crystal & symmetry & method & result & experimental value \\
\hline
NaAlGe & F-43m & PET-OMAD-S (machine-learned potential) & average volume per atom 20.9 Å³/atom & NaAlGe (P4/nmm): volume = 21.46 Å³/atom (diffraction) \\
Ga2TeSSe & Cc & PBEsol & lowest q = 0 optical phonon frequency ν_opt (minus sign if imaginary) 44.32 cm^-1; average high-frequency dielectric constant 6.858; n_avg (long-wavelength limit, mean over directions) 2.619 & - \\
Co4Mn3Fe & Im-3m & HSE06 & average volume per atom 13.1 Å³/atom & - \\
Sc4AsP2Te & Cmmm & HSE06 & lowest q = 0 optical phonon frequency ν_opt (minus sign if imaginary) 106.3 cm^-1 & - \\